{"formula": "TiAl3-type TaPd₃", "xc": "SCAN", "V/N [Å³ per atom]": 15.0, "experiment": "volume = 15.01 Å³/atom (diffraction)"}